{"formula": "cubic NiMnCr₄Se₈", "sg": "F-43m, cubic", "xc": "r2SCAN", "remark": "doubtful: the run may have ended in a false, metastable or unconverged electronic or spin state", "lowest ω_opt(Γ) (< 0 if imaginary) [cm-1]": -488.4}
{"formula": "monoclinic SrCaZnTeO₆", "sg": "Cm, monoclinic", "xc": "HLE16", "remark": "doubtful", "m_h* (harmonic average over directions) [m_e]": 2.317}
{"formula": "ZrV5C6", "sg": "P4/mmm", "case": "on the lattice of ZrTi5C6", "xc": "HSE06", "calculated VBM–CBM gap [eV]": 0.0}
{"formula": "monoclinic Cu₂CoCrO₄", "sg": "C2/m, monoclinic", "case": "-1.2% equibiaxial strain in (001)", "xc": "PET-OMat-S (machine-learned potential)", "volume [Å³/atom]": 11}
{"formula": "zinc-blende CdS", "xc": "PBEsol on HSE06 bands + spin-orbit coupling", "direction-averaged μ_e at room temperature [cm² V⁻¹ s⁻¹]": 416.6, "electron mobility parallel to the applied stress at room temperature [cm² V⁻¹ s⁻¹]": 416.6, "mean electron mobility transverse to the applied stress at room temperature [cm² V⁻¹ s⁻¹]": 416.6, "hole mobility μ_h at room temperature (averaged over directions) [cm² V⁻¹ s⁻¹]": 29.26, "μ_h along the stress axis at room temperature [cm² V⁻¹ s⁻¹]": 29.26, "300 K mobility of holes averaged over directions perpendicular to the stress [cm² V⁻¹ s⁻¹]": 29.26, "experimental value": "electron mobility 20 cm²/(V s) (sphalerite); CdS (hexagonal, P63mc): hole mobility 50 cm²/(V s) (300 K, highest reported)"}
{"formula": "monoclinic MgV₂S₄", "sg": "C2/m, monoclinic", "case": "in the unit cell of MgV₂Se₄", "xc": "rev-vdW-DF2", "electronic DOS in a window of about ±0.2 eV centered on the Fermi energy [states/eV per atom]": 0.411, "DOS spin polarization near E_F [%]": 60.31, "maximum atom-resolved spin moment [μ_B]": 1.820}
{"formula": "monoclinic InGaSTe", "sg": "Pm, monoclinic", "case": "+2% equibiaxial strain in (001)", "xc": "PBEsol", "volume [Å³/atom]": 27}
{"formula": "trigonal SrRu₂O₆", "sg": "P-31m, trigonal", "case": "-1.5% equibiaxial strain in (0001)", "xc": "r2SCAN", "remark": "without LO-TO splitting", "highest Γ-point phonon frequency [cm-1]": 658, "experimental value": "unstrained SrRu2O6 (layered hexagonal, Ru honeycomb, P-31m): highest zone-centre phonon 632.5 cm⁻¹ (powder, 300 K, polarized Raman)"}
{"formula": "zinc-blende AlP", "sg": "F-43m", "case": "-1% uniaxial strain along [110]", "xc": "r2SCAN", "remark": "without LO-TO splitting", "highest Γ-point phonon frequency [cm-1]": 444, "experimental value": "unstrained AlP (zincblende, F-43m): zone-centre TO phonon 54.62 meV (300 K)"}
{"formula": "monoclinic ZnAl₂ZrN₄", "sg": "Pm, monoclinic", "xc": "PBEsol", "E_f [eV atom⁻¹]": -1.1}
{"formula": "tetragonal Cs₂AgCl₇", "sg": "I4/mmm, tetragonal", "case": "+2.4% uniaxial deformation along [001]", "xc": "r2SCAN", "remark": "doubtful", "mean clamped-ion dielectric constant": 4.549, "mean long-wavelength refractive index": 2.133}
{"formula": "monoclinic Sr₃Al₂As₄", "sg": "C2/c, monoclinic", "case": "pressure: 1.5 GPa", "xc": "PBEsol", "volume [Å³/atom]": 26}
{"formula": "hexagonal PtAg₅", "sg": "P-6m2, hexagonal", "xc": "PET-MAD-S 1.6 (machine-learned potential)", "lowest ω_opt(Γ) (< 0 if imaginary) [cm-1]": 30.07}
{"formula": "monoclinic Na₄LiInO₄", "sg": "C2, monoclinic", "xc": "PBEsol", "remark": "doubtful", "mean clamped-ion dielectric constant": 3.651, "mean long-wavelength refractive index": 1.911}
{"formula": "Ba2Au2Ag2SnGe3", "sg": "C2", "xc": "PBEsol", "aggregate shear-wave velocity V_S [km/s]": 1.952, "elastic Debye temperature θ_D [K]": 227.9}
{"formula": "rhombohedral InAlPAs", "sg": "R3m, rhombohedral", "case": "+1% equibiaxial strain in (0001)", "xc": "PBEsol on HSE06 bands + spin-orbit coupling", "direction-averaged μ_e at room temperature [cm² V⁻¹ s⁻¹]": 2589, "mean electron mobility in the plane of strain at room temperature [cm² V⁻¹ s⁻¹]": 2738, "cross-plane electron mobility (normal to the strained plane, 300 K) [cm² V⁻¹ s⁻¹]": 2290, "hole mobility μ_h at room temperature (averaged over directions) [cm² V⁻¹ s⁻¹]": 127.1, "in-plane averaged hole mobility μ_h (strained plane, T = 300 K) [cm² V⁻¹ s⁻¹]": 115.7}